Task: estimate the B3LYP result for Zn3As2 in Ia-3 (remark: doubtful: the step to a band edge, which was taken from another method's bands, may not hold here).
Answer: computed band-gap energy 0.90 eV
In experiments on Zn3As2 (I41/acd), the band gap is 1.0 eV.

Q: What does SevenNet-l3i5 (machine-learned potential) give for TiTaMo6 intermetallic in P4/mmm (under uniaxial strain of +1% in the [100] direction)?
A: The volume is 16.1 Å³/atom.

Q: What does vdW-DF-cx give for PdGeO2 in R-3m (+2.4% biaxial strain in the (0001) plane, other dimensions held)?
A: The N(E) within ~0.2 eV of EF is 0.616 states/eV per atom and the average Fermi velocity is 2.581 10⁵ m/s.

Q: What does DFT-PBEsol give for NiAs-type chromium monotelluride in P63/mmc (biaxial ε∥ = +2.4%, (11-20) plane)?
A: The out-of-plane strain normal to (11-20) is -1.549 %.

Task: estimate the SevenNet-0+D3(BJ) (machine-learned potential) result for Hf3ZrO8 in Amm2 (-0.75% biaxial strain in the (001) plane).
Answer: volume 11.0 Å³/atom

Task: estimate the DFT-r2SCAN result for MnCoPd3Ni3 in P-4m2 (-1% biaxial strain in the (001) plane).
Answer: N(E) within ~0.2 eV of EF 0.674 states/eV per atom, spin polarization near EF -60.94 %, maximum atom-resolved spin moment 4.007 μ_B, elastic strain energy 2.192 meV atom⁻¹ and mean in-plane normal stress in the tension-positive convention -2.751 GPa

Task: estimate the PET-OMat-S (machine-learned potential) result for AgCu3Ni2Sn2 intermetallic in R3m.
Answer: second-order elastic constant C44 17.38 GPa, Poisson's ratio (Voigt–Reuss–Hill average) 0.427, isotropic aggregate VP 3.952 km s⁻¹, speed of sound (shear waves, polycrystal) 1.407 km s⁻¹ and Debye temperature ΘD from the average sound velocity 194.4 K

Task: estimate the SCAN result for a nanosheet of GeBi2Te4 (remark: doubtful).
Answer: E_vac − E_CBM 4.40 eV